RPBE+D3(BJ) predicts that an ultrathin sheet of Sb2Se3 (Pnma) (2 layers) has an ionization energy of 5.04 eV. Experimentally, Sb2Se3 (orthorhombic, Pbnm setting, Pnma) has an ionisation energy of 5.13 eV ((100) face, XPS valence band edge and secondary electron cut-off).

optB86b-vdW gives an ultrathin sheet of ordered Sn0.5Ge0.5Se2 (P2/m) (1 layer) an ionization energy of 5.86 eV.

HSE06 gives an ultrathin sheet of SnGeBi4Te8 (C2/m) (1 layer) an ionization energy of 5.36 eV.

HSE06@PBE gives the (11-20) surface of Sn2GeSeTe2 (P3m1) (4.3 Å film) an ionization energy of 4.84 eV.